Simulation summary

Crystal & Symmetry & Case & experiment & Method & Remark & Result \\
\hline
hexagonal SrSnO$_3$ & P6$_3$/mmc, No. 194 & non-spin-polarized & SrSnO3 (Pnma): volume = 13.07 Å³/atom (diffraction) & DFT (r2SCAN) & - & V/N 15.4 Å^3/atom \\
Ag2HgGeSeS3 & Pmn21 & - & - & hybrid DFT (HSE06) & - & calculated energy gap 1.10 eV \\
La16CuSi11 & P-4 & (112) surface & - & DFT (r2SCAN) & - & γ$_{surf}$ 0.95 J m-2 \\
tetragonal Sc$_4$RuCu$_3$ & P4/mmm, No. 123 & - & - & r²SCAN, with faces that a learned potential relaxed and DFT didn't & - & 5 nm particle formation energy from slabs optimized with a machine learning potential rather than DFT -0.142 eV/atom \\
trigonal ordered Rb$_{0.5}$Na$_{2.5}$As & P3m1, No. 156 & - & - & r²SCAN+rVV10 & - & G 11 GPa; Young's modulus 27 GPa \\
monoclinic Ba$_6$Pt$_3$Bi & P2$_1$/m, No. 11 & - & - & r²SCAN+rVV10 & - & incompressibility 30 GPa \\
CaNiF5 & C2/c & - & - & DFT (r2SCAN) & - & volumetric mass density 3.29 g/cm3; decomposition energy (negative if stable) 33 meV atom⁻¹; atomisation energy per atom 4.49 eV/atom \\
tetragonal KMgSb & P4/nmm, No. 129 & - & - & DFT (PBEsol) & - & surface energy weighted by Wulff facet area fractions 0.28 J m-2; area fraction of the dominant facet family in the Wulff shape 54 %; ECS flatness 3.18; crystal elongation from the Wulff construction 1; sphericity Ψ of the equilibrium particle shape 0.75; formation energy of a 5 nm nanoparticle -0.512 eV/atom \\
monoclinic AsTeSe & C2/m, No. 12 & - & - & hybrid DFT (HSE06) & - & calculated lowest direct bandgap 1.01 eV; calculated E$_g$ (with SOC) 0.72 eV \\
TaMo2O6 & P42/mnm & - & - & hybrid DFT (HSE06) & without spin-orbit coupling & HSE06 Fermi surface complexity factor for electrons 0.9; HSE06 electron effective mass along the lightest direction 1.07 m₀; effective mass m* of electrons along the axis of largest mass from the HSE06 hybrid functional 1.12 m₀; HSE06 minimum direct CB1–CB2 splitting near the CBM 0.61 eV; assured HSE06 conduction-band complexity factor 0.9; assured electron density-of-states effective mass (HSE06) 0.98 m₀ \\
tetragonal Al$_2$BiAs(102) slab & I$\bar{4}$2d, No. 122 & - & - & r²SCAN+rVV10 & - & γ$_{surf}$ 0.74 J m-2 \\
trigonal Na$_2$GeTeO$_6$ & P$\bar{3}$1c, No. 163 & - & - & DFT (r2SCAN) & - & magnetic moment 0.00 μ_B/atom \\